| Formula | Symmetry | Case | Theory | Result | measured |
|---|---|---|---|---|---|
| ordered ZnSn0.5Ge0.5O3 | R3 | - | DFT (PBE) | C33 262.6 GPa; C44 73.94 GPa; polycrystalline Poisson's ratio ν (Hill average) 0.301; longitudinal wave velocity of the polycrystalline aggregate 6.705 km s⁻¹; transverse elastic wave velocity in the polycrystal 3.576 km s⁻¹; Debye temperature from elastic constants 538.0 K | - |
| ThInTe | P4/nmm | using the ThBiTe cell parameters | DFT (PBEsol) | C33 75.92 GPa; C44 31.04 GPa; polycrystalline Poisson's ratio ν (Hill average) 0.268; longitudinal wave velocity of the polycrystalline aggregate 3.318 km s⁻¹; transverse elastic wave velocity in the polycrystal 1.868 km s⁻¹; Debye temperature from elastic constants 198.8 K | - |
| ordered PbZr0.5Ti0.5O3 | P4mm | - | r²SCAN+rVV10 | C33 126.4 GPa; C44 37.89 GPa; polycrystalline Poisson's ratio ν (Hill average) 0.313; longitudinal wave velocity of the polycrystalline aggregate 4.925 km s⁻¹; transverse elastic wave velocity in the polycrystal 2.569 km s⁻¹; Debye temperature from elastic constants 358.7 K | - |
| Tl2As2SnS6 | P-3 | - | DFT (PBE) | C33 21.32 GPa; C44 6.98 GPa; polycrystalline Poisson's ratio ν (Hill average) 0.288; longitudinal wave velocity of the polycrystalline aggregate 2.846 km s⁻¹; transverse elastic wave velocity in the polycrystal 1.552 km s⁻¹; Debye temperature from elastic constants 171.8 K | - |
| CaSnTi2O6 | P4/mmm | - | DFT (PBE) | C33 302.6 GPa; C44 88.68 GPa | - |
| ordered Sc0.5In0.5N | P3m1 | - | DFT (PBEsol) | C33 157.6 GPa; C44 48.37 GPa | - |
| YAgSn | P-62m | - | DFT (PBEsol) | C33 132.8 GPa; C44 59.47 GPa; polycrystalline Poisson's ratio ν (Hill average) 0.271; longitudinal wave velocity of the polycrystalline aggregate 4.337 km s⁻¹; transverse elastic wave velocity in the polycrystal 2.431 km s⁻¹; Debye temperature from elastic constants 284.5 K | - |
| ScGaAl2O6 | R3 | - | DFT (PBE) | C33 325.4 GPa; C44 87.06 GPa; polycrystalline Poisson's ratio ν (Hill average) 0.288; longitudinal wave velocity of the polycrystalline aggregate 8.585 km s⁻¹; transverse elastic wave velocity in the polycrystal 4.682 km s⁻¹; Debye temperature from elastic constants 724.7 K | - |
| ZnCl2 (zinc chloride) | P42/nmc | - | DFT (LDA) | C33 44.03 GPa; C44 15.86 GPa; polycrystalline Poisson's ratio ν (Hill average) 0.355 | - |
| ordered CaZr0.5Ti0.5O3 | P4/mmm | - | DFT (PBEsol) | C33 352.6 GPa; C44 75.91 GPa | - |
| GaNO4 | I-4 | on the lattice of AlNO4 | DFT (PBEsol) | C33 70.35 GPa; C44 36.13 GPa | - |
| WZ aluminum arsenide | - | - | r²SCAN+D3(BJ)-ATM+SOC | C33 164.0 GPa; C44 35.69 GPa | - |
| wurtzite lithium fluoride | - | - | DFT (PBE) | C33 72.03 GPa; C44 24.30 GPa; polycrystalline Poisson's ratio ν (Hill average) 0.316; longitudinal wave velocity of the polycrystalline aggregate 6.255 km s⁻¹; transverse elastic wave velocity in the polycrystal 3.247 km s⁻¹; Debye temperature from elastic constants 497.0 K | LiF (Fm-3m): transverse speed of sound 4.31 km/s, Debye temperature 737 K (calorimetric, extrapolated to 0 K); LiF (rock salt, Fm-3m): longitudinal speed of sound 7.15 km/s (polycrystal); LiF (rocksalt, Fm-3m): Poisson's ratio 0.22 (single crystal) |
| NaLaBiI | P4/mmm | - | DFT (r2SCAN) | C33 66.30 GPa; C44 12.72 GPa; polycrystalline Poisson's ratio ν (Hill average) 0.260; longitudinal wave velocity of the polycrystalline aggregate 3.283 km s⁻¹; transverse elastic wave velocity in the polycrystal 1.869 km s⁻¹; Debye temperature from elastic constants 187.5 K | - |
| ordered AlP0.5As0.5 | P-4m2 | - | DFT (PBE) | C33 113.8 GPa; C44 55.62 GPa; polycrystalline Poisson's ratio ν (Hill average) 0.257; estimated Vickers hardness (empirical correlation) 6.557 GPa; longitudinal wave velocity of the polycrystalline aggregate 6.657 km s⁻¹; transverse elastic wave velocity in the polycrystal 3.807 km s⁻¹ | - |
| Pb2CdBr6 | P3m1 | - | rev-vdW-DF2 | C33 19.50 GPa; C44 6.31 GPa; harmonic average of the effective mass of holes over crystal directions 1.048 m_0 | - |
| SrZnO2 (strontium zinc oxide) | P3m1 | under an applied pressure of 0.5 GPa | DFT (PBE) | C33 128.6 GPa; C44 6.40 GPa; polycrystalline Poisson's ratio ν (Hill average) 0.443; longitudinal wave velocity of the polycrystalline aggregate 4.366 km s⁻¹; transverse elastic wave velocity in the polycrystal 1.400 km s⁻¹; Debye temperature from elastic constants 184.6 K | - |
| WGe2 (tungsten digermanide) | P6222 | - | DFT (PBEsol) | C33 374.0 GPa; C44 101.0 GPa; polycrystalline Poisson's ratio ν (Hill average) 0.264; longitudinal wave velocity of the polycrystalline aggregate 5.208 km s⁻¹; transverse elastic wave velocity in the polycrystal 2.948 km s⁻¹; Debye temperature from elastic constants 396.3 K | - |
| GaN (gallium nitride) | R-3m | - | DFT (PBE) | C33 380.8 GPa; C44 58.24 GPa; polycrystalline Poisson's ratio ν (Hill average) 0.235; longitudinal wave velocity of the polycrystalline aggregate 6.728 km s⁻¹; transverse elastic wave velocity in the polycrystal 3.958 km s⁻¹; Debye temperature from elastic constants 562.2 K | GaN (P63mc): longitudinal speed of sound 7.799 km/s (single crystal, average of measured single-crystal elastic constants), transverse speed of sound 4.44 km/s (from the single-crystal elastic constants), Debye temperature 600 K (298 K); GaN (wurtzite, P63mc): Poisson's ratio 0.23 |
| Fe2CoAl | P4/mmm | - | DFT (PBE) | C33 250.3 GPa; C44 101.4 GPa; largest local magnetic moment (spin contribution) 2.432 μ_B | - |
| MgTl2As2 | R-3m | - | PBE+D3(BJ) | C33 74.49 GPa; C44 6.45 GPa | - |
| 2H-aluminum phosphide | - | - | DFT (PBEsol) | C33 171.7 GPa; C44 35.79 GPa; polycrystalline Poisson's ratio ν (Hill average) 0.284; estimated Vickers hardness (empirical correlation) 6.633 GPa; longitudinal wave velocity of the polycrystalline aggregate 7.866 km s⁻¹; transverse elastic wave velocity in the polycrystal 4.323 km s⁻¹ | AlP (zincblende, F-43m): Knoop hardness 500 kgf/mm² (300 K) |
| TaW3Si8 | I4/mmm | - | DFT (PBE) | C33 497.0 GPa; C44 196.3 GPa; polycrystalline Poisson's ratio ν (Hill average) 0.189; longitudinal wave velocity of the polycrystalline aggregate 6.691 km s⁻¹; transverse elastic wave velocity in the polycrystal 4.144 km s⁻¹; Debye temperature from elastic constants 565.5 K | - |
| wurtzite magnesium selenide | P63mc | - | DFT (r2SCAN) | C33 76.93 GPa; C44 16.25 GPa; polycrystalline Poisson's ratio ν (Hill average) 0.345; longitudinal wave velocity of the polycrystalline aggregate 4.743 km s⁻¹; transverse elastic wave velocity in the polycrystal 2.309 km s⁻¹; Debye temperature from elastic constants 260.1 K | - |